{"formula": "trogtalite (CoSe2)", "measured": "volume 16.76 Å³/atom (diffraction)", "xc": "PET-OMAD-S (machine-learned potential)", "V/N [Å³ per atom]": 16}
{"formula": "D022 TaAl3", "sg": "I4/mmm", "case": "at 9 GPa", "measured": "TaAl3 (I4/mmm) at ambient pressure: volume 15.75 Å³/atom (293 K, diffraction)", "xc": "EAM (force field)", "V/N [Å³ per atom]": 16}
{"formula": "Ag1 Al1", "sg": "P-3m1, No. 164", "measured": "Ag1 Al1 (R-3m): volume 17.18 Å³/atom (diffraction)", "xc": "SevenNet-l3i5 (machine-learned potential)", "V/N [Å³ per atom]": 17}
{"formula": "C15 LaPt2", "measured": "volume 19.43 Å³/atom (diffraction)", "xc": "WC", "V/N [Å³ per atom]": 20}
{"formula": "cristobalite-like GeSe2", "sg": "I-42d, No. 122", "xc": "PBE", "V/N [Å³ per atom]": 30}
{"formula": "Cr", "sg": "Im-3m, No. 229", "case": "under an applied pressure of 4 GPa", "measured": "Cr (Im-3m) at ambient pressure: volume 11.99 Å³/atom (diffraction)", "xc": "r2SCAN", "V/N [Å³ per atom]": 11}
{"formula": "antifluorite K2Se", "sg": "Fm-3m", "measured": "volume 37.69 Å³/atom (diffraction)", "xc": "PBEsol", "V/N [Å³ per atom]": 36}
{"formula": "TiRh3", "sg": "Pm-3m", "measured": "volume 13.96 Å³/atom (diffraction)", "xc": "PET-OMAD-S (machine-learned potential)", "V/N [Å³ per atom]": 14}
{"formula": "rutile RuO2", "case": "(001)-plane biaxial strain: -3%", "measured": "unstrained RuO2 (P42/mnm): volume 10.46 Å³/atom (diffraction)", "xc": "r2SCAN", "V/N [Å³ per atom]": 10}
{"formula": "rock-salt HfN", "sg": "Fm-3m, No. 225", "measured": "volume 11.53 Å³/atom (diffraction)", "xc": "r2SCAN", "V/N [Å³ per atom]": 11}
{"formula": "NiCu2Hg", "sg": "P4/mmm", "xc": "PBEsol", "V/N [Å³ per atom]": 13}
{"formula": "fluorite-type SrF2", "case": "(001)-plane biaxial strain: -0.8%", "measured": "unstrained SrF2 (Fm-3m): volume 16.26 Å³/atom (diffraction)", "xc": "PBEsol", "V/N [Å³ per atom]": 16}